GFN1-xTB (tight binding) gives Bi4SSeTe4 (space group R3m, No. 160) (uniaxially strained by -1% along [11-20]) an E_strain of 0.060 meV per atom and an applied uniaxial stress (σ > 0 for tension) of -0.234 GPa.
DFT (r2SCAN) predicts that TiMnSb2 (space group P-3m1, No. 164) (keeping the MnHfSb2 lattice) has a mean density of states in a window of roughly ±0.2 eV centred on EF of 0.383 states/eV per atom, a Fermi-surface average of vF of 4.090 10⁵ m/s, a spin polarization near the Fermi level of -0.33 %, an arithmetic mean of the Voigt and Reuss shear moduli of 37.35 GPa, an isotropic Young's modulus in the Voigt–Reuss–Hill (VRH) scheme of 90.48 GPa and an elastic tensor component C11 of 93.99 GPa.
hybrid DFT (HSE06) predicts that Ni12AlP3 (space group P4/mmm) (+0.8% biaxial strain in the (100) plane) has a mean density of states in a window of roughly ±0.4 eV centred on EF of 0.406 states/eV per atom, an E_strain of 1.246 meV per atom and an average of the two in-plane principal stresses (tension taken as positive) of 2.324 GPa.
SevenNet-0 (machine-learned potential) gives Ag3AsO4 (space group C2/c, No. 15) a lowest optical phonon frequency at Γ (imaginary shown as negative) of 19.32 cm-1.
DFT (r2SCAN) gives TlNiS (space group C2/m, No. 12) an average S-site bond length (3 nearest neighbors) of 2.197 Å.
MACE-MPA-0 (machine-learned potential) predicts that IrRb2Br5 (space group P4/mmm, No. 123) (remark: without LO-TO splitting) has a top zone-centre optical mode of 190 cm-1.
DFT (r2SCAN) gives MoW3O12 (space group I4mm, No. 107) (at 6 GPa) a theoretical lowest direct bandgap of 0.719 eV.
r2SCAN+SOC gives Ti2Sr2Sb2OF2 (space group I4/mmm, No. 139) a mean density of states in a window of roughly ±0.2 eV centred on EF of 0.405 states/eV per atom.
hybrid DFT (HSE06) predicts that VKCl6 (space group F-43m, No. 216) has a length of lattice vector a of 9.881 Å, a crystallographic density Dx of 2.084 g/cc, a ⟨dNN⟩ of 2.403 Å, a minimum first-shell distance around K of 3.501 Å and a first-shell K bond distance (max.) of 3.501 Å.
HSE06+D3(BJ) predicts that As2SSe2 (space group C2/m) (at 0.5 GPa) has a theoretical Eg of 1.1 eV. Measurements on As2SSe2 (amorphous) at ambient pressure find an optical gap of 1.94 eV.
r2SCAN+D3(BJ) predicts that C18H15BrF3NO (space group P1, No. 1) has a volume of 10 Å3/atom. In the lab, it shows a volume of 10.73 Å³/atom (233 K, diffraction).
DFT (r2SCAN) gives BiCu2AgF8 (space group I-4, No. 82) (uniaxially strained by -2.4% along [110]) an E_strain of 2.677 meV per atom and an applied uniaxial stress (σ > 0 for tension) of -2.444 GPa.
TASK predicts that PtMnSe3S (space group Pm, No. 6) (moments aligned ↑↑↓) has a mean density of states in a window of roughly ±0.4 eV centred on EF of 0.247 states/eV per atom, a spin polarization near the Fermi level of 22.48 % and a largest atomic spin magnetic moment of 3.634 μ_B.
DFT (PBEsol) predicts that Ta2Zr4SiC4 (space group C2/m, No. 12) (at 4 GPa) has a mean density of states in a window of roughly ±0.4 eV centred on EF of 0.330 states/eV per atom.
PET-OMAD-S+D3(BJ) (machine-learned potential) gives Hg3Mg3Se4Te2 (space group P3m1, No. 156) an elastic tensor component C44 of 9.57 GPa, a Poisson's ratio (Voigt–Reuss–Hill average) of 0.393, a speed of sound (longitudinal, polycrystalline) of 3.194 km/s, a speed of sound (shear waves, polycrystal) of 1.339 km/s and a Debye characteristic temperature from elastic data of 147.6 K.
DFT (PBEsol) gives NiPdCa (space group Imma, No. 74) a mean density of states in a window of roughly ±0.2 eV centred on EF of 0.751 states/eV per atom, an arithmetic mean of the Voigt and Reuss shear moduli of 46.65 GPa, an isotropic Young's modulus in the Voigt–Reuss–Hill (VRH) scheme of 122.3 GPa, a Poisson's ratio (Voigt–Reuss–Hill average) of 0.310, a speed of sound (longitudinal, polycrystalline) of 4.967 km/s and a speed of sound (shear waves, polycrystal) of 2.605 km/s.
hybrid DFT (HSE06) gives SnAlV4 (space group I422, No. 97) a mean density of states in a window of roughly ±0.2 eV centred on EF of 0.402 states/eV per atom, an arithmetic mean of the Voigt and Reuss shear moduli of 48.59 GPa, an isotropic Young's modulus in the Voigt–Reuss–Hill (VRH) scheme of 129.9 GPa, an elastic tensor component C11 of 167.9 GPa, an elastic tensor component C12 of 123.0 GPa and an elastic tensor component C13 of 83.30 GPa.
rVV10 predicts that Nb2SSeTe2 (space group P3m1, No. 156) (+0.5% (0001) biaxial strain) has a theoretical Eg of 0.0 eV.
DFT (r2SCAN) gives Cd6MgZnS6Se2 (space group Fmm2) a volume of 25 Å3/atom.
WC predicts that AuAg2SnBi (space group P3m1) (on the lattice of AuIn2SnBi) has a mean density of states in a window of roughly ±0.2 eV centred on EF of 0.533 states/eV per atom.
DFT (PBEsol) gives Mg5Zn (space group Pmma) a theoretical Eg of 0.0 eV.
DFT (LDA) predicts that AlIn5N4Sb2 (space group P3m1, No. 156) has a volume of 19 Å3/atom.
rVV10 gives SnNbHf2S8 (space group P2/m, No. 10) (uniaxially strained by -1% along [001]) a volume of 22 Å3/atom.
DFT (r2SCAN) gives Y2C3N6 (space group C2/m, No. 12) a theoretical Eg of 2.8 eV.